Crystal & Symmetry & Functional & Bulk modulus [GPa] & experiment \\
\hline
cubic MgNiO$_{2}$ & Fd$\bar{3}$m & MACE-MPA-0 (machine-learned potential) & 167 & - \\
trigonal Cd$_{4}$SeTe$_{7}$Zn$_{4}$ & P3m1 & PET-OMat-S (machine-learned potential) & 39 & - \\
orthorhombic FeMn$_{2}$PtZn$_{4}$ & Pmmm & PET-OMat-S (machine-learned potential) & 118 & - \\
rutile hafnium(IV) oxide & - & r2SCAN+D3(BJ)-ATM & 230 & HfO2 (PbCl2 type, Pnma): bulk modulus 340 GPa \\
orthorhombic Co$_{5}$Fe$_{6}$Ni & Pmmm & MEAM (force field) & 210 & - \\
orthorhombic AgW$_{6}$ & Fmmm & EAM (force field) & 256 & - \\
trigonal Al$_{3}$As$_{2}$In$_{3}$Sb$_{4}$ & P3m1 & PET-MAD-S 1.6 (machine-learned potential) & 50 & - \\
rhombohedral Ga$_{3}$O$_{12}$Sc$_{3}$W & R3 & PET-MAD-S 1.6+D3(BJ) (machine-learned potential) & 164 & - \\
rhombohedral C$_{5}$MoNb$_{2}$Ti$_{2}$ & R$\bar{3}$m & MACE-MPA-0 (machine-learned potential) & 302 & - \\
AuCu3-type Sn$_{3}$Y & Pm$\bar{3}$m & PET-OMat-S (machine-learned potential) & 56 & - \\
RbGe₂AsBr₂ & P-6m2 & r²SCAN & 34 & - \\
monoclinic Al$_{4}$As$_{5}$Ga & Cm & MACE-MPA-0 (machine-learned potential) & 81 & - \\
monoclinic Al$_{2}$InO$_{6}$Sc & Cm & MACE-MPA-0+D3(BJ) (machine-learned potential) & 157 & - \\
In3PAs2 & I-4m2 & optB88-vdW & 51 & - \\
rock-salt praseodymium monophosphide & - & MACE-MPA-0 (machine-learned potential) & 75 & bulk modulus 74 GPa (powder, high-pressure synchrotron X-ray diffraction) \\
rhombohedral Cu$_{8}$HfSc$_{3}$ & R3m & PET-OMat-S (machine-learned potential) & 108 & - \\